| Compound | Space group | Case | Method | Volume per atom [Å^3/atom] | experimental value |
|---|---|---|---|---|---|
| Y3Hf3CoHg2 intermetallic | Amm2 | - | DFT-PBEsol | 22.7 | - |
| NaTaS3 (sodium tantalum sulfide) | R3m | pressurized to 2 GPa | MS2 | 22.3 | - |
| α-Li3N | - | - | SevenNet-l3i5+D3(BJ) (machine-learned potential) | 10.6 | volume = 11.36 Å³/atom (diffraction) |
| FO2Ta | P4/mmm | - | DFT-PBEsol | 15.2 | - |
| ordered Hf0.5Ti0.5O2 | Pc | under uniaxial strain of -0.75% in the [001] direction | DFT-r2SCAN | 10.6 | - |
| In2ClI | Amm2 | +2.4% biaxial strain in the (001) plane | DFT (LDA) | 30.9 | - |
| O6TeW | P4/mmm | - | DFT-r2SCAN | 13.5 | - |
| rock-salt NaBr | Fm-3m | - | PBE+D3 | 26.3 | volume = 26.65 Å³/atom (305 K, diffraction) |